{"formula": "SiC", "sg": "P3m1", "case": "-3% uniaxial strain along [11-20]", "lab value": "unstrained SiC (R3m): volume = 10.33 Å³/atom (diffraction)", "xc": "PBEsol", "average volume per atom [Å^3/atom]": 10.1}
{"formula": "chalcopyrite GaAgS2", "sg": "I-42d", "xc": "PBEsol on HSE06 bands + spin-orbit coupling", "300 K electron mobility averaged over x, y and z [cm²/(V s)]": 462.4, "μn (⊥ c, T = 300 K) [cm²/(V s)]": 460.9, "300 K electron mobility along the crystallographic c-axis [cm²/(V s)]": 465.5, "μp at 300 K (isotropic average) [cm²/(V s)]": 33.67, "μh (⊥ c, 300 K) [cm²/(V s)]": 26.95, "μh along c at 300 K [cm²/(V s)]": 47.11}
{"formula": "AgMo7", "sg": "P4/mmm", "xc": "mBEEF", "electronic DOS in a window of about ±0.2 eV centered on the Fermi energy [states/eV per atom]": 0.829}
{"formula": "Al4HgCu", "sg": "P4/mmm", "xc": "PET-OMat-S (machine-learned potential)", "highest zone-center phonon frequency of the computed cell [cm⁻¹]": 302.7}
{"formula": "Sc2OS", "sg": "R-3m", "xc": "LDA (VWN)", "electronic DOS in a window of about ±0.2 eV centered on the Fermi energy [states/eV per atom]": 0.237, "mean magnitude of the group velocity on the Fermi surface [10⁵ m/s]": 2.849}
{"formula": "Zn7Al", "sg": "P-6m2", "xc": "HISS+SOC", "electronic DOS in a window of about ±0.2 eV centered on the Fermi energy [states/eV per atom]": 0.135}
{"formula": "K2SrMgP2", "sg": "P-4m2", "xc": "PET-MAD-S 1.6 (machine-learned potential)", "isotropic shear modulus μ (Hill approximation) [GPa]": 14.27, "VRH-averaged elastic modulus E [GPa]": 36.48, "single-crystal elastic constant C11 [GPa]": 53.21, "single-crystal elastic constant C12 [GPa]": 14.84, "single-crystal elastic constant C13 [GPa]": 17.24, "single-crystal elastic constant C33 [GPa]": 42.69}
{"formula": "GaAlBaO4", "sg": "Cc", "xc": "PBEsol", "static εr": 12.3}
{"formula": "FeCr3W2", "sg": "Amm2", "xc": "optB88-vdW", "magnetic moment per atom [μ_B/atom]": 0.35}
{"formula": "NbKO3", "sg": "R-3", "lab value": "NbKO3 (orthorhombic perovskite, Amm2): highest zone-centre phonon = 602 cm⁻¹ (ceramic, 300 K, Raman scattering)", "xc": "PBEsol", "remark": "without LO-TO splitting", "ω_max(Γ) [cm⁻¹]": 772}
{"formula": "Y2HfNbSi2", "sg": "P-4m2", "xc": "OFR2", "ΔHf [eV per atom]": -0.67}
{"formula": "Ge3Si", "sg": "Pmma", "case": "+1.5% biaxial strain in the (010) plane", "xc": "rSCAN", "strain-induced change in total energy [meV atom⁻¹]": 5.652, "average in-plane stress (tensile positive) [GPa]": 2.659}
{"formula": "tetragonal SnSrO3", "sg": "I4/mcm", "lab value": "SnSrO3 (Pnma): volume = 13.13 Å³/atom (diffraction)", "xc": "PBEsol", "average volume per atom [Å^3/atom]": 13.2}
{"formula": "SnIrBaO6", "sg": "P312", "case": "on the lattice of BaIrGeO6", "xc": "r2SCAN", "max. atomic spin moment ms [Bohr magnetons]": 1.312}
{"formula": "TlSbTeO6", "sg": "P312", "case": "+1% biaxial strain in the (0001) plane", "xc": "r2SCAN", "static εr": 10.3}
{"formula": "hexagonal MoP", "case": "+2.4% uniaxial strain along [1-100], other dimensions held", "lab value": "unstrained MoP (P-6m2): highest zone-centre phonon = 409 cm⁻¹ (single crystal, Raman at room temperature)", "xc": "HSE06", "remark": "without LO-TO splitting", "ω_max(Γ) [cm⁻¹]": 413}